Calculated properties

Within rSCAN, GaAl3N4 in No. 115 (-2.4% biaxial strain in the (001) plane) is found to have a computed energy gap of 3.68 eV. Experimentally, GaAl3N4 (alloy, P63mc) has a band gap of 5.2 eV (film, doped, 295 K, photoluminescence).
wurtzite BAs (-4.5% uniaxial strain along [0001]) was studied in DFT-LDA, where its computed energy gap equals 0.82 eV. When unstrained BAs (cubic, F-43m) is measured, the band gap is 1.81 eV.
Ti2Rh in I4/mmm (+1% biaxial strain in the (100) plane) was studied in HSE06 hybrid DFT, where its computed energy gap equals 0.00 eV. In the lab, unstrained Ti2Rh (phase not stated) shows a band gap of 0 eV (a metal, no gap).
AlSiTe3 in C2/m (+1.5% biaxial strain in the (001) plane) was studied in TASK, where its computed energy gap equals 2.09 eV.
Within LDA (VWN), Li2AgBiCl6 in No. 146 is found to have a computed energy gap of 2.84 eV.
Within LC-ωPBE, Pb3Sn2S2Se3 in R3m is found to have a computed energy gap of 4.11 eV.
Within LAK, Li3IrO4 in No. 65 (remark: not the ground state) is found to have a computed energy gap of 0.76 eV.
Within HSE06 hybrid DFT, V2MoRe in F-43m is found to have a computed energy gap of 0.00 eV.